DFT results

r²SCAN predicts that a (010)-oriented Al2 As1 Ga1 P2 surface [No. 44] (5.9 Å thick) has a γ_surf of 0.99 J m-2. PET-OMat-S (machine-learned potential) predicts that a neutral nickel monovacancy (VNi) (site 1 of 2) in Co1 Ni3 Si8 [No. 47] (supercell size: 24 atoms, reference: pure elements) has a ΔEf of 2.35 eV. LDA predicts that a (10-10)-oriented NiAs-type NiBi surface [No. 194] (10.7 Å thick) has a WF of 4.27 eV. LDA gives Se substituting for P (next to 2 Al and 2 Ga) in GaAl3N2P2 [Pm] (1 in 8) (remark: doubtful) a total spin moment per cell of 0.000 Bohr magnetons and a largest local spin magnetic moment μ_spin of 0.000 Bohr magnetons. PBE gives a (001)-oriented Si2 Zr1 surface [No. 70] (8.9 Å thick) a DOS near EF (about ±0.2 eV) of 0.553 states/eV per atom. optB88-vdW gives a (010)-oriented MnP-type NiGe surface (6.9 Å thick) a DOS near EF (about ±0.4 eV) of 0.524 states/eV per atom. LDA predicts that a neutral oxygen monovacancy (VO) (site 6 of 6) in Hf3 O8 Zr1 [No. 25] (supercell size: 24 atoms, reference: pure elements) (remark: doubtful: it includes the strain energy of another functional's geometry) has a ΔEf of 6.80 eV. LDA predicts that a slab model of the (0001) surface of Co1 Cu2 (~13 Å thick ({111} of the parent cubic lattice)) has a WF of 4.79 eV. rVV10 predicts that a 2D sheet of Cl4 Cr3 In1 O4 [No. 25] (2L) (remark: doubtful) has an ionization potential of 5.46 eV. PBEsol predicts that Ir1 Mo1 O4 [No. 14] has a density ρ of 8.915 g cm⁻³, a mean nearest-neighbour distance of 1.971 Å, a lattice parameter a of 5.546 Å, a lattice constant b of 4.599 Å, a lattice constant c of 5.540 Å and an interaxial angle β in the conventional cell of 111.8 degrees. PBE0@PBE predicts that BN [P-6m2] has a calculated energy gap of 6.42 eV. In experiments on BN (P-6m2), the optical gap is 6.04 eV (deep-UV cryogenic micro-photoluminescence of the exciton). PET-OMat-S (machine-learned potential) predicts that neutral antisite tin on the copper sublattice (SnCu) in C15b Laves phase MgCu4Sn (supercell size: 24 atoms, reference: pure elements) has a ΔEf of 1.17 eV. SCAN predicts that a (11-20)-oriented Cl1 Cs6 I1 O2 surface [No. 187] (16.2 Å thick) has an electron affinity χ of 0.68 eV. LDA predicts that a (010)-oriented Hg4 S2 Se1 Te1 surface [No. 8] (6.5 Å thick) has an ionization potential of 5.37 eV. HSE06@PBE predicts that a (100)-oriented O3 Pd1 Sr2 surface [No. 71] (3.6 Å thick) has a calculated direct band gap of 1.860 eV. SevenNet-l3i5+D3(BJ) (machine-learned potential) gives a (010)-oriented Al2 Ge1 O7 Si1 surface [No. 8] (7.8 Å thick) a γ_surf of 1.76 J m-2.